Computed values

We ran DFT (PBEsol) on vacancy-ordered double perovskite Cs2TeCl6 (space group Fm-3m, No. 225) (+2% biaxial strain in the (001) plane, other dimensions held) (remark: without LO-TO splitting) and found that its top optical phonon is 276 cm⁻¹. Measurements on unstrained Cs2TeCl6 (Fm-3m) find a highest zone-centre phonon of 286 cm⁻¹ (powder, Raman). When LiNa2F3 (space group P-3m1, No. 164) (+1% biaxial strain in the (0001) plane) is calculated with DFT (PBE) (remark: without LO-TO splitting), the top optical phonon is 468 cm⁻¹. When GaP (space group P6_3/mmc, No. 194) is calculated with rev-vdW-DF2 (remark: without LO-TO splitting), the top optical phonon is 437 cm⁻¹. Experiment gives GaP (zinc blende, F-43m) a highest zone-centre phonon of 367 cm⁻¹ (Raman spectroscopy). When rock-salt SrO (space group Fm-3m, No. 225) is calculated with DFT (PBEsol) (remark: without LO-TO splitting), the top optical phonon is 206 cm⁻¹. Experimentally, SrO (Fm-3m) has a highest zone-centre phonon of 224 cm⁻¹. We ran MACE-MPA-0 (machine-learned potential) on RuTiO4 (space group Pmn2_1, No. 31) (remark: without LO-TO splitting) and found that its top optical phonon is 696 cm⁻¹. When WC-type NbN (space group P-6m2) (+1% biaxial strain in the (0001) plane) is calculated with DFT (PBEsol) (remark: without LO-TO splitting), the top optical phonon is 536 cm⁻¹. When pyrite-type IrO2 (+2% biaxial strain in the (111) plane, other dimensions held) is calculated with DFT (PBEsol) (remark: without LO-TO splitting), the top optical phonon is 659 cm⁻¹. When unstrained IrO2 (rutile, P42/mnm) is measured, the highest zone-centre phonon is 752 cm⁻¹ (Raman scattering). When AlScN2 (space group P4/mmm, No. 123) (+2% biaxial strain in the (110) plane, other dimensions held) is calculated with DFT (PBE) (remark: without LO-TO splitting), the top optical phonon is 573 cm⁻¹.